Simulation summary

PtPdGeSi (Pmn21) was studied in PET-MAD-S 1.6 (machine-learned potential), where its volume equals 16 Å³ per atom.

Within DFT (PBEsol), tetragonal ordered Hf0.25Zr0.75SiSe0.5S0.5 (I4mm) is found to have a volume of 17 Å³ per atom.

L12 ZrIr3 (Pm-3m) was studied in PET-OMat-S (machine-learned potential), where its volume equals 16 Å³ per atom. In the lab, it shows a volume of 15.29 Å³/atom (diffraction).

Within r2SCAN meta-GGA, orthorhombic GaAlNP (Pmn21) is found to have a volume of 15 Å³ per atom.

Within PET-MAD-S 1.6 (machine-learned potential), rhombohedral MgY2 (R32) is found to have a volume of 30 Å³ per atom.

alpha-LiGaO2 (R-3m) was studied in DFT-LDA, where its volume equals 8 Å³ per atom. Experimentally, LiGaO2 (Pna21) has a volume of 10.75 Å³/atom (diffraction).

Within DFT-LDA, FeB-type TiSi (Pnma) is found to have a volume of 14 Å³ per atom.

Within PET-MAD-S 1.6 (machine-learned potential), LiAg2Cd (P4/mmm) is found to have a volume of 17 Å³ per atom.